B3NP2 in Imm2, #44 was studied in DFT-LDA, where its atomic volume equals 9.4 Å³/atom.
Within GGA-PBEsol, LiRh2Mg intermetallic in Fm-3m, #225 is found to have an atomic volume of 13.5 Å³/atom.
LaTi2Co2 intermetallic in Fmmm, #69 was studied in PET-OMat-S (machine-learned potential), where its atomic volume equals 17.9 Å³/atom.
Within vdW-DF-cx, TaRhPt in P63/mmc is found to have an atomic volume of 15.4 Å³/atom.
the dysprosium iridium silicide DyIrSi3 in I4mm, #107 (uniaxial strain ∥ [100]: +2%) was studied in PET-OMat-S (machine-learned potential), where its atomic volume equals 17.3 Å³/atom.
In experiments on unstrained BaS3 (P21212), the volume is 24.16 Å³/atom (diffraction). Within OFR2, BaS3 in Aea2 (-2.4% uniaxial strain along [010]) is found to have an atomic volume of 27.3 Å³/atom.
As measured, O2Si (P3221) has a volume of 12.54 Å³/atom (diffraction). Within GGA-PBEsol, O2Si in I-42d, #122 is found to have an atomic volume of 15.2 Å³/atom.
Sr2MgCrO6 in I4/m was studied in PET-OMAD-S (machine-learned potential), where its atomic volume equals 11.3 Å³/atom.
GeLi2S2Se2Sr in C2, #5 (-2% (001) biaxial strain) was studied in PET-OMat-S+D3(BJ) (machine-learned potential), where its atomic volume equals 21.3 Å³/atom.
B2Cl3I3 in P-6 (at 1 GPa) was studied in rVV10, where its atomic volume equals 30.5 Å³/atom.
CdHg2Mg3Se2Te4 in P1, #1 was studied in r²SCAN+D3(BJ), where its atomic volume equals 31.5 Å³/atom.
S5SeSnZr2 in P3m1, #156 (under 3 GPa) was studied in HSE06+D3(BJ), where its atomic volume equals 20.6 Å³/atom.
Within r²SCAN, AsCaGeRu2 in I4mm, #107 (-0.5% (100) biaxial strain) is found to have an atomic volume of 17.9 Å³/atom.
Ge2NbSb2Zr in P4mm, #99 was studied in r²SCAN+SOC, where its atomic volume equals 20.1 Å³/atom.
Within PET-OMat-S (machine-learned potential), STe2Zn3 in P3m1, #156 is found to have an atomic volume of 26.4 Å³/atom.
Al2Bi2GaP in P3m1, #156 was studied in GGA-PBEsol, where its atomic volume equals 27.8 Å³/atom.
the aluminum gallium telluride AlGa3Te6 in P1, #1 was studied in GGA-PBEsol, where its atomic volume equals 30.8 Å³/atom.
Within GGA-PBEsol, KLiNaTe4V in I-4, #82 is found to have an atomic volume of 32.9 Å³/atom.
Within r²SCAN+D4, Mg2SeS in P4/nmm (4 + 4 superlattice) is found to have an atomic volume of 18.8 Å³/atom.
Fe2GaV in Fm-3m (-0.75% biaxial strain in the (001) plane) was studied in r²SCAN+SOC, where its atomic volume equals 11.2 Å³/atom.
Ag2AlInS2Se2 in C2, #5 was studied in GGA-PBEsol, where its atomic volume equals 23.8 Å³/atom.
Within r²SCAN+D3(BJ)+SOC, the molybdenum carbide Mo2C in Pnnm, #58 is found to have an atomic volume of 12.3 Å³/atom.
BeGe2PSb3Zn in P1, #1 was studied in GGA-PBEsol, where its atomic volume equals 24.2 Å³/atom.
Measurements on AsSiTa (P4/nmm) find a volume of 16.03 Å³/atom (diffraction). AsSiTa in P4/nmm, #129 was studied in rev-vdW-DF2, where its atomic volume equals 16.3 Å³/atom.